DFT results

Crystal; Symmetry; Case; Method; Remark; Result; experiment
Ta3Mo3Co7; R3m; -; LDA; -; near-Fermi-level density of states (DOS, window half-width ≈ 0.4 eV) 1.091 states/eV per atom; -
HfO6Sr2Zr; No. 124; -; AM05; doubtful: it includes the strain energy of another functional's geometry; energy relative to the I4/m ordering 0.360 meV per atom; -
CdCo4HgO8; No. 216; -; revPBE; -; m_h* (harmonic average over directions) 7.643 m0; -
MoS4W; -; 2D sheet; PBE0@PBE; -; calculated direct band gap 2.989 eV; -
GeSb2SeTe3; No. 160; -; rev-vdW-DF2; -; calculated band-gap energy 0.24 eV; -
Nb3O8W; No. 65; (010) in-plane biaxial strain of +1%; LDA; -; calculated band-gap energy 0.00 eV; -
HfSi4Ta2W; No. 6; -; WC; -; near-Fermi-level density of states (DOS, window half-width ≈ 0.2 eV) 0.484 states/eV per atom; -
CuZr; No. 8; -; LDA; doubtful: it includes the strain energy of another functional's geometry; E_f -0.14 eV per atom; -
AsGaIn3P3; No. 160; (0001) in-plane biaxial strain of +1%; PBEsol; -; "lattice parameter along the a axis 4.156 angstrom; c-axis length 40.24 angstrom; crystallographic density D_x 4.816 g cm⁻³; mean nearest-neighbour distance 2.497 angstrom; shortest P–neighbor distance in the first coordination shell 2.357 angstrom; longest P bond length in the first coordination shell 2.549 angstrom"; -
BaO6Pt2Sr; No. 187; pressurized to 5 GPa; r2SCAN; -; mean atomic volume 14.0 Å3/atom; -
AlGaAs2; P-4m2; on the lattice of AlGaP2; PBEsol; doubtful; electron effective mass 0.34 m0; -
cubic HfO2; Fm-3m; -; PBEsol; -; Debye temperature Θ_D from the average sound velocity 501.6 K; HfO2 (P21/c): Debye temperature = 484 K (polycrystal, from elastic constants, from sonic-resonance elastic moduli)
InAlSb2; R3m; at 0.5 GPa; MACE-MPA-0 (machine-learned potential); -; mean atomic volume 32.5 Å3/atom; -
CsF6MnNi; No. 74; -; PBE+U; -; mean atomic volume 16.1 Å3/atom; -
Sc2InAlN4; P2/m; -2% biaxial strain in the (010) plane; PET-OMAD-S (machine-learned potential); -; "energy relative to the unstrained structure 12.22 meV per atom; mean in-plane stress (negative in compression) -9.290 GPa"; -
GeSn; No. 216; -; GFN1-xTB (tight binding); -; mean atomic volume 28.3 Å3/atom; -
PSb; R3m; -; PET-OMAD-S (machine-learned potential); -; mean atomic volume 22.2 Å3/atom; -
BiGeTe2; No. 12; -; PBEsol; -; "crystallographic density D_x 7.713 g cm⁻³; mean nearest-neighbour distance 3.019 angstrom; lattice parameter along the a axis 14.78 angstrom; b lattice parameter 8.157 angstrom; c-axis length 9.263 angstrom; β (conventional cell) 124.1 deg"; -
φ-AgIn2; No. 140; (100) in-plane biaxial strain of +1.2%; PBEsol; -; mean atomic volume 21.8 Å3/atom; unstrained AgIn2 (I4/mcm): volume = 22.17 Å³/atom (diffraction)
Ca2F6Sr; No. 139; (001) in-plane biaxial strain of -2%; PBE; -; calculated direct band gap 7.122 eV; -
B2InN3; No. 12; -; rev-vdW-DF2; -; E_f -0.45 eV per atom; -
CuMnO2; C2/m; -0.75% uniaxial strain along [010]; SevenNet-l3i5 (machine-learned potential); -; "energy relative to the unstrained structure 0.327 meV per atom; uniaxial stress (tension positive) -1.152 GPa"; -
CaPbNb2O6; Amm2; -; PBEsol; -; "crystallographic density D_x 6.913 g cm⁻³; mean nearest-neighbour distance 2.128 angstrom; lattice parameter along the a axis 4.048 angstrom; b lattice parameter 7.916 angstrom; c-axis length 7.932 angstrom; shortest distance between lead and a neighbouring atom 2.593 angstrom"; -
O2Ti; No. 29; in the unit cell of HfO2; PBEsol0; -; calculated band-gap energy 4.09 eV; O2Ti (TiO2(B)): band gap = 3.0 eV (n-type)
ReS2Se2Ti; No. 187; -; r2SCAN; doubtful: it includes the strain energy of another functional's geometry; E_f -0.76 eV per atom; -
CNNbW; No. 25; (010) in-plane biaxial strain of -4.5%; PBEsol; -; wavenumber of the lowest-lying optical phonon at the Brillouin zone centre (negative if imaginary) 216.6 1/cm; -
Al2In3NP4; No. 160; -; PBEsol; -; mean atomic volume 21.3 Å3/atom; -
rhombohedral BaO3Ti; -; -; HSE06; -; calculated band-gap energy 4.10 eV; BaO3Ti (tetragonal perovskite): band gap = 3.2 eV (approximate value)
fcc Sb; No. 225; -; PBEsol; -; mean atomic volume 26.2 Å3/atom; volume = 24.49 Å³/atom (diffraction)
InN2Sc; No. 166; (0001) in-plane biaxial strain of -2.4%; PET-OMAD-S (machine-learned potential); -; wavenumber of the lowest-lying optical phonon at the Brillouin zone centre (negative if imaginary) 144.4 1/cm; -
CoPtCu; P3m1; -; PBEsol; -; mean atomic volume 12.6 Å3/atom; -
GaMn; No. 123; in the unit cell of TiGa; PBE; -; "near-Fermi-level density of states (DOS, window half-width ≈ 0.2 eV) 0.625 states/eV per atom; average Fermi velocity 4.274 10⁵ m/s; spin polarization around the Fermi energy -28.66 %; maximum local spin moment 2.968 μB"; -